monoclinic InSe, +2.25% biaxial strain in the (010) plane, other dimensions held
functional: HSE06@PBE
theoretical band gap: 0.97 eV
experiment: unstrained InSe (γ, R3m): band gap = 1.29 eV

antiferrodistortive SrTiO3
functional: revTPSS
theoretical minimum direct band gap: 1.986 eV
experiment: band gap = 3.26 eV (perovskite, single crystal, 3 K, optical absorption)

PHF2 [P2_12_12_1, no. 19]
functional: PBE0@PBE
theoretical minimum direct band gap: 4.964 eV

antiperovskite La3AlC
functional: DFT-PBE
unit cell dimension a: 5.202 Å
mass density: 5.374 g/cm3
average nearest-neighbor distance ⟨d_NN⟩: 2.817 Å
d_min(C–first shell): 2.601 Å
longest center-to-vertex distance in the C coordination polyhedron: 2.601 Å

Mn3PF12 [Im-3m, no. 229]
functional: PBE+U
ΔE_f: -2.90 eV per atom

TaTiSe4 [P-6m2, no. 187]
functional: vdW-DF-cx
ΔE_f: -0.93 eV per atom

Ti2VCN2 [C2/m, no. 12], -1.5% biaxial strain in the (100) plane
functional: GFN1-xTB (tight binding)
total energy per atom referenced to zero strain: 4.898 meV per atom
mean in-plane normal stress in the tension-positive convention: -6.511 GPa

Pb2ZrHfO6 [R3m], +1.6% uniaxial strain along [0001]
functional: DFT-PBE
remark: doubtful
orientationally averaged effective hole mass (harmonic average): 1.016 m_e

AlBN2 [P-6m2, no. 187]
functional: DFT (LDA)
theoretical band gap: 2.30 eV

YAlO3 [Imma]
functional: PBE0@PBE
theoretical minimum direct band gap: 7.029 eV

GeV3C3Sn [Pmm2]
functional: DFT-r2SCAN
N(E) within ~0.2 eV of E_F: 0.504 states/eV per atom

Si5Ge3Sn2 [R3m, no. 160], -0.75% biaxial strain in the (0001) plane
functional: WC
N(E) within ~0.2 eV of E_F: 0.079 states/eV per atom

SrIn2Ag [P4/mmm], +1.5% uniaxial strain along [100]
functional: DFT-PBE
N(E) within ~0.2 eV of E_F: 0.373 states/eV per atom
mean Fermi velocity ⟨v_F⟩: 6.759 10⁵ m/s
uniaxial stress σ (positive in tension): 0.628 GPa

Cu4ICl3 [P-43m, no. 215], -2% biaxial strain in the (111) plane
functional: GFN1-xTB (tight binding)
volume: 22.5 Å^3/atom

cubic Cs3Sb [Fm-3m, no. 225]
functional: DFT-PBEsol
orientationally averaged effective hole mass (harmonic average): 0.645 m_e

Ir2Pt2GeSi3 [Pm, no. 6], +2% uniaxial strain along [100]
functional: DFT-PBEsol
volume: 14.9 Å^3/atom

Hg2OI [C2/c], +1.6% uniaxial strain along [100]
functional: PBE+D3(BJ)
theoretical band gap: 0.77 eV

TaPO5 [C2/c]
functional: DFT-r2SCAN
CBM effective mass: 0.87 m_e

Sc3Ti2N3O4 [I-4m2, no. 119]
functional: SevenNet-0 (machine-learned potential)
lowest zone-centre optic mode frequency (negative when imaginary): -248.3 cm⁻¹

Sn2Si3Ge5 [R3m], -3% uniaxial strain along [1-100]
functional: SevenNet-l3i5 (machine-learned potential)
volume: 24.5 Å^3/atom

PbSnO2, nanosheet, +1.6% biaxial strain in its plane
functional: DFT-PBE
remark: doubtful
total energy per atom referenced to zero strain: 3.364 meV per atom

Li12Ga4SO11 [Amm2]
functional: DFT-PBEsol
theoretical band gap: 1.76 eV

HfZrO4 [P-4m2], +3% biaxial strain in the (100) plane, other dimensions held
functional: DFT-HSE06
theoretical minimum direct band gap: 5.882 eV

cubic Ba2YTaO6
functional: DFT-PBEsol
volume: 15.0 Å^3/atom

In2Te3, sheet, on the lattice of Sb2Te3
functional: MACE-MPA-0 (machine-learned potential)
remark: without LO-TO splitting
maximum zone-center phonon frequency (no LO-TO splitting): 127 cm⁻¹

ScInN2 [R-3m, no. 166]
functional: AM05
CBM effective mass: 0.69 m_e

HfMo [Cmmm]
functional: DFT-PBE
volume: 18.4 Å^3/atom

Ta2NbN3 [Pmm2, no. 25]
functional: PET-OMat-S (machine-learned potential)
remark: without LO-TO splitting
maximum zone-center phonon frequency (no LO-TO splitting): 662 cm⁻¹

Al4Se3S [P3m1]
functional: PBE+D3(BJ)
lowest zone-centre optic mode frequency (negative when imaginary): 22.60 cm⁻¹
⟨ε_∞⟩: 6.613

LiAg3Cl2Br2 [P4mm, no. 99], +1% uniaxial strain along [100]
functional: PET-OMAD-S (machine-learned potential)
total energy per atom referenced to zero strain: 0.187 meV per atom
uniaxial stress σ (positive in tension): 0.275 GPa

cubic BAs [F-43m]
functional: DFT (LDA)
theoretical minimum direct band gap: 3.385 eV
experiment: smallest direct gap = 4.12 eV (298 K, ellipsometry)

WSTe [P1, no. 1]
functional: HSE06+D3(BJ)
theoretical band gap: 1.32 eV